At the PBE+D3(BJ) level, rock-salt LaAs (space group Fm-3m) shows a cell volume per atom of 28.7 Å^3/atom. As measured, it has a volume of 28.72 Å³/atom (diffraction). According to MACE-MPA-0 (machine-learned potential), ZnCdNi2O4 (space group Cm) (remark: not the ground state; doubtful: it relaxed to a cell whose proportions differ from the given one's by over 8%) has a cell volume per atom of 12.8 Å^3/atom. At the PBE level, 8H-zinc(II) sulfide (space group P63mc) shows a directionally averaged hole effective mass (harmonic mean) of 0.396 m₀. As measured, ZnS (phase not stated) has a hole mass of 0.58 m_e. At the PBEsol level, GaIn3N3As (space group P3m1) (+2% biaxial strain parallel to (11-20), zero out-of-plane strain) shows a mean NN distance of 2.210 angstrom, a shortest N–neighbor distance in the first coordination shell of 2.122 angstrom and a first-shell N bond distance (max.) of 2.236 angstrom. According to PET-MAD-S 1.6+D3(BJ) (machine-learned potential), LiSbF2Br2 (space group Pmn21) has a min. optical phonon freq. at Γ (imag. as negative) of -42.36 cm-1. At the PBEsol+SOC level, molybdenum monoarsenide (space group P63/mmc) shows a DOS within ~0.2 eV of E_F of 0.495 states/eV per atom and an average Fermi velocity of 5.321 10⁵ m/s. According to LDA, Cd3Zn4O7 (space group Imm2) has a theoretical bandgap of 0.00 eV. At the r2SCAN level, Ru2ThGe2 (space group I4/mmm) (+1.6% [110] uniaxial strain, lateral dimensions fixed) shows a DOS within ~0.2 eV of E_F of 0.436 states/eV per atom, an energy relative to the unstrained structure of 4.300 meV atom⁻¹ and a uniaxial tensile stress (negative in compression) of 4.667 GPa. At the PBE level, LiGaGe-type lithium zinc antimonide (under 1.5 GPa pressure) shows a cell volume per atom of 20.2 Å^3/atom. At the rVV10 level, TiSi2C2Sn (space group P3m1) shows a cell volume per atom of 14.7 Å^3/atom. At the PBEsol level, NiCuSrAs2 (space group I-4m2) (-3% uniaxial strain parallel to [100]) shows a cell volume per atom of 17.6 Å^3/atom. At the PBEsol level, TaTiGe2Si2 (space group F222) (-2.25% uniaxial strain parallel to [100]) shows a cell volume per atom of 14.6 Å^3/atom. At the PBEsol level, Al3RhRu4Ti2 (space group P4mm) (-1.5% biaxial strain parallel to (110)) shows a DOS within ~0.2 eV of E_F of 0.471 states/eV per atom, an energy relative to the unstrained structure of 8.882 meV atom⁻¹ and an avg. in-plane stress (+ = tension) of -6.896 GPa. According to PBEsol, hexagonal diamond Si (space group P63/mmc) (-0.75% biaxial strain in the (0001) plane) (remark: doubtful) has a static dielectric constant of 13.4. Experiment gives unstrained Si (Fd-3m) a static permittivity of 11.8 (DC). According to HSE06, dysprosium orthoniobate (space group I41/amd) has a net magnetization of 0.83 μB/atom. At the LDA level, ZrCoBi (space group F-43m) (-0.75% uniaxial strain along [110]) shows a min. optical phonon freq. at Γ (imag. as negative) of 187.1 cm-1. According to PBE, NbTa2HfN4 (space group Cmmm) (under 4.5 GPa pressure) has a first-shell Nb bond distance (max.) of 2.230 angstrom and a volume change of -1.409 %. At the PET-OMAD-S (machine-learned potential) level, hcp Cu (space group P63/mmc) (+2% biaxial strain in the (0001) plane) shows a cell volume per atom of 11.6 Å^3/atom. Measurements on unstrained Cu (Fm-3m) find a volume of 11.81 Å³/atom (diffraction). According to PBE+D3(BJ), SnZrHfSe6 (space group P3m1) has a formation energy of -1.01 eV per atom. According to PBE, LiNaO (space group F-43m) has a theoretical lowest direct bandgap of 2.929 eV. According to PBEsol, ZnPtHf4 (space group C2/m) has a cell volume per atom of 19.0 Å^3/atom. At the LDA level, Ti2PbEuO6 (space group I-42m) shows a cell volume per atom of 11.5 Å^3/atom. At the WC level, Ge2ZrTiO6 (space group I4mm) (remark: doubtful: it includes the strain energy of another functional's geometry) shows a formation energy of -2.27 eV per atom. According to PBE, Cs2ClBr (space group P4/mmm) (on the lattice of Tl2ClBr) has a theoretical lowest direct bandgap of 4.699 eV. At the PBEsol level, chromium disilicide (space group Fm-3m) (remark: without LO-TO splitting) shows a maximum zone-center phonon frequency (no LO-TO splitting) of 326 cm-1. In experiments on CrSi2 (P6222), the highest zone-centre phonon is 456 cm⁻¹ (the highest Raman-active mode, at 295 K, by Raman spectroscopy, on a single crystal). At the LDA level, ReHfSe4 (space group P2/m) (remark: doubtful: it includes the strain energy of another functional's geometry) shows a formation energy of -0.66 eV per atom. According to RPBE, Zr2NaScO6 (space group I-42m) (remark: doubtful: it includes the strain energy of another functional's geometry) has a formation energy of -2.86 eV per atom. According to PBE, AlGaP2 (space group P3m1) (-0.75% uniaxial strain parallel to [11-20]) has a min. optical phonon freq. at Γ (imag. as negative) of 69.20 cm-1, an average high-frequency dielectric constant of 9.242 and a zero-frequency electronic refractive index (directional average) of 3.040. At the PBE level, hafnium titanate (space group I41md) (+0.75% biaxial strain parallel to (001)) shows a theoretical lowest direct bandgap of 2.452 eV. At the PET-OMAD-S (machine-learned potential) level, Zn4Cu4AsP3 (space group P-43m) (+3% biaxial strain parallel to (001), zero out-of-plane strain) shows an energy relative to the unstrained structure of 13.05 meV atom⁻¹ and an avg. in-plane stress (+ = tension) of 2.561 GPa. At the PBE level, AlGaIn2S6 (space group P-6m2) shows a theoretical lowest direct bandgap of 0.280 eV. At the LDA level, ReMoO6 (space group P4/mmm) shows a theoretical bandgap of 0.00 eV.